Bi2ZnO6 (space group P42/mnm) by DFT-r2SCAN => magnetic moment per atom 0.00 μB per atom
Mg4InGa7Te16 (space group P-4) by DFT-HSE06 => calculated Eg (with SOC) 1.06 eV
Si₂O₃S (space group No. 12) by DFT-HSE06 => calculated smallest direct band-gap energy Eg,dir 6.30 eV
sodalite-type Sr₄Al₆WO₁₆ (space group No. 217) by DD-r2SCANH with spin-orbit coupling => DD-r²SCANH Eg(min. direct) − Eg(fundamental) 0.00 eV
KLa₇Pt₂Rh₂Te₆ (space group No. 164) by r2SCAN+rVV10 => weighted surface energy of the Wulff shape 0.72 J m⁻², dominant facet family's share of the equilibrium crystal shape (ECS) area 53 %, Wulff shape flatness 1.54, particle elongation (Gibbs–Wulff construction) 1, sphericity Ψ of the equilibrium particle shape 0.88, energy of formation for a particle 5 nanometres in size -1.292 eV per atom
bromellite (BeO) by r2SCAN+U => formation enthalpy -3.05 eV per atom; vs observed: formation enthalpy -609.4 kJ/mol (298 K, Kubaschewski thermochemical tables)
AgPdF₄ (space group No. 12) by DFT-r2SCAN => maximum local magnetic moment 0.63 Bohr magnetons, μ0M 0.00 T, E(lowest non-FM order) − E(FM) -18 meV per magnetic atom
(110)-oriented Rb₃VSe₄ surface (space group No. 217), sites: 1 by the study of adsorption in the RPA (on RPBE's orbitals and r2SCAN's structures) => RPA adsorption energy of H 0.64 eV
CaPd6Ag (space group P63/mmc) by DFT-r2SCAN => formation enthalpy -0.27 eV per atom
ThW2 (space group Fd-3m) by DFT-r2SCAN => magnetic moment per atom 0.00 μB per atom
RbAu (space group No. 194) by DFT-HSE06 => formation enthalpy -0.15 eV per atom
CaCo₃As₈O₁₆ (space group No. 10) by r2SCAN+U => mass density 4.26 g/cc, decomposition energy ΔEd (compound minus competing phases) 30 meV per atom
Mg₃Hf₄NbN₈ (space group No. 115) by DFT-r2SCAN => average volume per atom 11.1 Å^3/atom
Zn2GaTaN4 (space group Pmn21) by DFT-r2SCAN => average volume per atom 12.2 Å^3/atom
SrSnGe (space group No. 156) by r2SCAN+rVV10 => mass density 5.36 g/cc, decomposition energy ΔEd (compound minus competing phases) 2 meV per atom, E_coh 3.76 eV per atom, total DOS at the Fermi energy 0.07 per eV per atom
Au₃Ti₁₀N₉ (space group No. 99) by DFT-r2SCAN => mass density 8.08 g/cc, decomposition energy ΔEd (compound minus competing phases) 68 meV per atom, E_coh 6.14 eV per atom, total DOS at the Fermi energy 0.41 per eV per atom
CsSc₁₀Hf₄Te₂₄ (space group No. 12) by DFT-PBEsol => rigidity modulus 12 GPa, Young's modulus of elasticity 30 GPa
Fe₂RhBO₆ (space group No. 62) by r2SCAN+U => maximum local magnetic moment 3.82 Bohr magnetons, μ0M 0.00 T, E(lowest non-FM order) − E(FM) -57 meV per magnetic atom
Li₃Mg₂Zn₇In₃Se₂S₁₃ (space group No. 1) by r2SCAN+rVV10 => calculated band-gap energy 2.38 eV
MgNi₂Si₂ (space group No. 164) by DFT-HSE06 => mass density 4.99 g/cc, decomposition energy ΔEd (compound minus competing phases) 37 meV per atom
BiGaO₃ (space group No. 167) by DFT-r2SCAN => calculated smallest direct band-gap energy Eg,dir 2.99 eV
(100)-oriented Zn₈Ga₃CrO₈N₄ surface (space group No. 1) by DFT-r2SCAN => surface formation energy 1.25 J m⁻²
MoOsSi (space group No. 62) by DFT-r2SCAN => average volume per atom 14.2 Å^3/atom
Pr₃SbSe₃ (space group No. 161) by r2SCAN+rVV10 => rigidity modulus 38 GPa, Young's modulus of elasticity 97 GPa